Relaxed structures from a DFT study of 2H-MoTe2 (P63/mmc) with As on 1% of the Te sites (2.6×10²⁰ cm⁻³); bulk layered crystal, periodic array of neutral dopants, at the undoped r2SCAN+rVV10 lattice

They can include metastable forms, forms that only their symmetry keeps from distorting, and reference structures, such as a clean host or a free molecule. Many lattices were held, and may come from another functional.

A doped cell at another concentration (1 As, 24 Mo and 47 Te atoms), relaxed in r2SCAN+rVV10 on the undoped crystal's lattice:
72
Lattice="0 12.2706 0 -10.6266 6.1353 0 0 0 14.1809" pbc="T T T"
Te -3.541 4.086 1.777
Te 0 4.088 1.774
Te -8.853 7.152 1.775
Te -5.314 7.155 1.776
Te -1.771 7.152 1.776
Te -7.085 10.22 1.777
Te -3.541 10.222 1.776
Te 0.001 10.223 1.777
Te -8.856 13.287 1.776
Te -5.312 13.29 1.775
Te -1.773 13.288 1.773
Te -7.085 16.357 1.776
Mo 0 2.041 3.569
Mo -8.855 5.112 3.578
Mo -5.313 5.108 3.575
Mo -1.768 5.107 3.577
Mo -7.087 8.175 3.578
Mo -3.542 8.177 3.575
Mo 0 8.177 3.575
Mo -8.859 11.242 3.578
Mo -5.314 11.244 3.575
Mo -1.771 11.248 3.577
Mo -7.085 14.311 3.574
Mo -3.539 14.31 3.576
Te -1.762 1.024 5.374
Te -3.541 4.085 5.369
Te 0 4.075 5.375
Te -8.864 7.159 5.375
Te -5.313 7.154 5.369
Te -1.771 7.153 5.369
Te -7.085 10.221 5.369
Te -3.541 10.222 5.368
Te 0 10.223 5.369
Te -8.856 13.288 5.369
Te -5.312 13.29 5.368
Te -7.085 16.357 5.369
Te -3.505 2.047 8.821
Te -8.87 5.142 8.821
Te -5.318 5.119 8.804
Te -1.751 5.085 8.821
Te -7.114 8.182 8.82
Te -3.539 8.182 8.813
Te -8.868 11.22 8.821
Te -5.301 11.254 8.804
Te -1.75 11.278 8.821
Te -10.623 14.307 8.804
Te -7.081 14.317 8.813
As -10.623 8.182 9.044
Mo -1.719 1.052 10.615
Mo -7.082 4.098 10.6
Mo -3.552 4.1 10.601
Mo -8.9 7.187 10.614
Mo -5.316 7.157 10.6
Mo -1.762 7.155 10.601
Mo -10.623 10.171 10.615
Mo -7.067 10.234 10.601
Mo -3.537 10.234 10.6
Mo -8.857 13.29 10.6
Mo -5.303 13.292 10.6
Mo -10.623 16.346 10.602
Te -3.535 2.053 12.397
Te -8.859 5.114 12.397
Te -5.317 5.118 12.404
Te -1.771 5.108 12.398
Te -7.084 8.188 12.397
Te -3.539 8.182 12.391
Te -8.848 11.243 12.397
Te -1.76 11.25 12.398
Te -5.303 11.253 12.404
Te -10.623 14.308 12.404
Te -7.081 14.317 12.391
Te -10.622 8.182 12.471

A doped cell (1 As, 50 Mo and 99 Te atoms, net moment 0.3 μB), relaxed in r2SCAN+rVV10 on the undoped crystal's lattice:
150
Lattice="0 0 -14.1809 8.8555 -15.3382 0 -8.8555 -15.3382 0" pbc="T T T"
Te 0 -26.587 -12.414
Te -1.77 -23.525 -12.421
Te 1.77 -23.525 -12.421
Te -3.544 -20.452 -12.428
Te 0 -20.454 -12.43
Te 3.544 -20.452 -12.428
Te -5.318 -17.379 -12.421
Te -1.774 -17.382 -12.43
Te 1.774 -17.382 -12.43
Te 5.318 -17.379 -12.421
Te -7.085 -14.315 -12.414
Te -3.548 -14.314 -12.421
Te 0 -14.314 -12.428
Te 3.548 -14.314 -12.421
Te 7.085 -14.315 -12.414
Te -5.318 -11.251 -12.416
Te 5.318 -11.251 -12.416
Te -1.774 -11.249 -12.427
Te 1.774 -11.249 -12.427
Te -3.544 -8.182 -12.427
Te 0 -8.18 -12.429
Te 3.544 -8.182 -12.427
Te -1.77 -5.11 -12.427
Te 1.77 -5.11 -12.427
Te 0 -2.04 -12.416
Mo 0 -28.631 -10.617
Mo -1.768 -25.566 -10.615
Mo 1.768 -25.566 -10.615
Mo -3.542 -22.496 -10.629
Mo 0 -22.496 -10.627
Mo 3.542 -22.496 -10.629
Mo -5.313 -19.428 -10.629
Mo -1.771 -19.428 -10.634
Mo 1.771 -19.428 -10.634
Mo 5.313 -19.428 -10.629
Mo -7.085 -16.357 -10.615
Mo -3.542 -16.361 -10.627
Mo 0 -16.361 -10.634
Mo 3.542 -16.361 -10.627
Mo 7.085 -16.357 -10.615
Mo -5.316 -13.295 -10.615
Mo -1.772 -13.294 -10.629
Mo 1.772 -13.294 -10.629
Mo 5.316 -13.295 -10.615
Mo -3.543 -10.226 -10.626
Mo 0 -10.226 -10.632
Mo 3.543 -10.226 -10.626
Mo -1.771 -7.158 -10.632
Mo 1.771 -7.158 -10.632
Mo 0 -4.09 -10.626
Te 0 -26.593 -8.814
Te -1.771 -23.514 -8.829
Te 1.771 -23.514 -8.829
Te -3.54 -20.45 -8.835
Te 0 -20.448 -8.836
Te 3.54 -20.45 -8.835
Te -5.31 -17.385 -8.829
Te -1.768 -17.385 -8.836
Te 1.768 -17.385 -8.836
Te 5.31 -17.385 -8.829
Te -7.091 -14.312 -8.814
Te -3.539 -14.318 -8.829
Te 0 -14.318 -8.835
Te 3.539 -14.318 -8.829
Te 7.091 -14.312 -8.814
Te -5.311 -11.247 -8.824
Te -1.769 -11.249 -8.834
Te 1.769 -11.249 -8.834
Te 5.311 -11.247 -8.824
Te -3.542 -8.178 -8.834
Te 0 -8.18 -8.836
Te 3.542 -8.178 -8.834
Te -1.773 -5.114 -8.834
Te 1.773 -5.114 -8.834
Te 0 -2.048 -8.824
Te -3.543 -22.5 -5.351
Te 0 -22.502 -5.353
Te 3.543 -22.5 -5.351
Te -5.318 -19.427 -5.351
Te 5.318 -19.427 -5.351
Te -3.547 -16.358 -5.353
Te 3.547 -16.358 -5.353
Te -1.774 -13.29 -5.351
Te 1.774 -13.29 -5.351
Te -3.538 -10.223 -5.355
Te 3.538 -10.223 -5.355
Te 0 -4.095 -5.355
Te -1.755 -25.592 -5.346
Te 1.755 -25.592 -5.346
Te -1.772 -19.429 -5.349
Te 1.772 -19.429 -5.349
Te 0 -16.36 -5.349
Te -7.1 -16.333 -5.346
Te 7.1 -16.333 -5.346
Te -5.346 -13.293 -5.346
Te 5.346 -13.293 -5.346
Te 0 -10.223 -5.349
Te -1.769 -7.159 -5.349
Te 1.769 -7.159 -5.349
As 0 -28.631 -5.125
Mo 0 -26.641 -3.551
Mo -1.77 -23.523 -3.56
Mo 1.77 -23.523 -3.56
Mo -3.544 -20.452 -3.556
Mo 0 -20.455 -3.555
Mo 3.544 -20.452 -3.556
Mo -5.317 -17.38 -3.56
Mo -1.775 -17.381 -3.555
Mo 1.775 -17.381 -3.555
Mo 5.317 -17.38 -3.56
Mo -7.132 -14.288 -3.551
Mo -3.547 -14.315 -3.56
Mo 0 -14.313 -3.556
Mo 3.547 -14.315 -3.56
Mo 7.132 -14.288 -3.551
Mo -5.305 -11.243 -3.562
Mo -1.773 -11.245 -3.555
Mo 1.773 -11.245 -3.555
Mo 5.305 -11.243 -3.562
Mo -3.54 -8.183 -3.555
Mo 0 -8.18 -3.552
Mo 3.54 -8.183 -3.555
Mo -1.768 -5.113 -3.555
Mo 1.768 -5.113 -3.555
Mo 0 -2.055 -3.562
Te -1.772 -25.572 -1.767
Te 1.772 -25.572 -1.767
Te -3.541 -22.5 -1.762
Te 0 -22.503 -1.761
Te 3.541 -22.5 -1.762
Te -5.316 -19.425 -1.762
Te -1.772 -19.429 -1.76
Te 1.772 -19.429 -1.76
Te 5.316 -19.425 -1.762
Te -7.092 -16.357 -1.767
Te -3.549 -16.357 -1.761
Te 0 -16.359 -1.76
Te 3.549 -16.357 -1.761
Te 7.092 -16.357 -1.767
Te -5.32 -13.289 -1.767
Te -1.775 -13.293 -1.762
Te 1.775 -13.293 -1.762
Te 5.32 -13.289 -1.767
Te -3.543 -10.226 -1.756
Te 0 -10.227 -1.757
Te 3.543 -10.226 -1.756
Te -1.772 -7.157 -1.757
Te 1.772 -7.157 -1.757
Te 0 -4.089 -1.756
Te 0 -28.631 -1.697
